| Formula | Space group | System | lab value | Theory | Remark | Result |
|---|---|---|---|---|---|---|
| D022 TaPd3 | I4/mmm | (100) surface, 7.9 Å film | - | LDA | - | electron work function 5.05 eV |
| rhombohedral In₄NP₃ (11-20) | #160 | 10.2 Å slab | - | GGA-PBE | - | IP 5.13 eV |
| orthorhombic Si₂GeO₆ | #21 | - | - | HSE06@PBE | - | theoretical band-gap energy 6.57 eV |
| MgF2 | Imma | neutral F vacancy (3-fold site), 24-atom cell | - | GGA-PBE | - | mean radial displacement of the defect's first coordination shell (positive outward) 0.026 angstrom; maximum atomic displacement in the host lattice 0.088 angstrom |
| MgSb2O6 | P42/mnm | (100) surface, 4.7 Å film | - | GGA-PBE | - | specific surface energy 1.07 J/m^2 |
| trigonal PbSiC₂ (11-20) | #156 | 5.1 Å slab | - | HSE06 | - | theoretical band-gap energy 0.79 eV |
| monoclinic Al₆NbTa (010) | #12 | 7.7 Å slab | - | GGA-PBEsol | - | mean nearest-neighbour distance 2.690 angstrom; vertical distance between the film's topmost and bottommost nuclei 5.793 angstrom; shortest interatomic contact 2.658 angstrom |
| hexagonal SnCu₃ (0001) | #194 | 4.2 Å slab | - | GGA-PBEsol | - | specific surface energy 1.16 J/m^2 |
| CdCl2-type CoCl₂ | #166 | isolated sheet, number of layers: 2 | CoCl2 (R-3m): band gap = 3.9 eV (film, 1 layer, scanning tunnelling spectroscopy at low temperature) | HSE03 | - | theoretical band-gap energy 3.90 eV |
| tetragonal NiCoHfSi₂ | #119 | neutral antisite Ni on the Co sublattice (NiCo), 25-atom supercell | - | r²SCAN | - | density of states N(E) averaged over approximately EF ± 0.4 eV 0.414 states/eV per atom; spin polarisation of the electronic states near the Fermi level -4.33 %; total magnetization of the cell 5.414 Bohr magnetons; largest on-site spin moment 0.960 Bohr magnetons |
| bcc Ta (001) | - | 11.5 Å slab | Ta (Im-3m): mean surface energy = 2.5 J/m² (solid-vapor, at the melting point) | SevenNet-0 (machine-learned potential) | - | specific surface energy 2.67 J/m^2 |
| novgorodovaite (CaCH₂O₃Cl) | - | - | - | HSE06@PBE | - | theoretical largest gap near EF 5.293 eV; theoretical energy of the lowest unoccupied state relative to the highest occupied state 5.293 eV |
| trigonal In₂PAs | #156 | - | - | HSE06@PBE | - | theoretical band-gap energy 0.75 eV |
| monoclinic TiHfS₄ | #10 | isolated sheet, number of layers: 2 | - | LDA | - | theoretical band-gap energy 0.21 eV |
| orthorhombic GeS | - | isolated sheet, number of layers: 3 | - | rev-vdW-DF2 | - | mean nearest-neighbour distance 2.446 angstrom; thickness between the outermost atoms 13.15 angstrom; average layer spacing d_avg 5.265 angstrom |
| tetragonal ZrHfCN | #123 | neutral vacant N site (VN), 32-atom supercell, referenced to the pure elements | - | PET-MAD-S 1.6 (machine-learned potential) | - | ΔEf 3.92 eV |
| TiHfTe₄ | - | isolated sheet | - | HSE06 | - | IP 4.82 eV |
| monoclinic GeSi₅C₅Sn | #8 | neutral vacant Si site (VSi) (site 5 of 5), 36-atom supercell | - | GGA-PBE | - | density of states N(E) averaged over approximately EF ± 0.4 eV 0.033 states/eV per atom |
| trigonal PtTiS₂Se₂ | #156 | - | - | rev-vdW-DF2 | - | theoretical energy of the lowest unoccupied state relative to the highest occupied state 0.000 eV |
| 2H-SnS₂ | - | - | - | LDA | - | average electron effective mass 0.36 m_0 |
| tetragonal InMn₂LiTe₄ | #121 | neutral vacant Mn site (VMn), 32-atom supercell | - | BLYP | - | theoretical largest gap near EF 0.510 eV; theoretical energy of the lowest unoccupied state relative to the highest occupied state 0.000 eV |
| monoclinic Sn₂Ti₃Sb₂ | #12 | - | - | PET-OMat-S (machine-learned potential) | - | formation energy -0.22 eV/atom |
| Sb₂SeTe₂ | - | substitutional As impurity at the Te site (AsTe) (6-fold site) in a sheet, 7.14% As-doped | - | r²SCAN | - | theoretical largest gap near EF 1.033 eV; theoretical energy of the lowest unoccupied state relative to the highest occupied state 0.000 eV |
| rhombohedral CdSnTe₂ | #166 | neutral vacant Sn site (VSn), 28-atom supercell, referenced to the pure elements | - | PET-OMAD-S (machine-learned potential) | - | ΔEf 0.89 eV |
| matlockite (PbFCl) | - | (100) surface, 10.2 Å slab | - | GGA-PBEsol | - | electron affinity (EA) 2.97 eV |
| orthorhombic ReMo₂ | #69 | - | - | GGA-PBE | - | density of states N(E) averaged over approximately EF ± 0.2 eV 0.890 states/eV per atom; mean Fermi velocity ⟨vF⟩ 6.450 10⁵ m/s |
| orthorhombic TiZrPb₂O₆ (010) | #38 | 4.0 Å slab | - | GGA-PBEsol | - | IP 5.00 eV |
| GaAlSb2 | R3m | - | - | GGA-PBEsol | - | mean atomic volume 29.0 Å³/atom |
| monoclinic SnAl₇Se₆S₂ | #8 | dopants on mutually distant sites | - | rVV10 | doubtful: the reference from which the result counts may be unsound | binding energy Eb of the defect pair (negative for attraction) -0.015 eV |
| SnHfSeS₃ | - | isolated sheet | - | r²SCAN+D3(BJ) | - | IP 6.54 eV |
| hexagonal MoHfN₂ (11-20) | #187 | 8.8 Å slab | - | GGA-PBE | doubtful: it includes the strain energy of another functional's geometry | specific surface energy 2.14 J/m^2 |
| α-quartz GeO₂ (0001) | - | 7.7 Å slab | bulk GeO2 (hexagonal, quartz type, P3121): band gap = 6.6 eV | HSE06@PBE | - | theoretical band-gap energy 4.22 eV |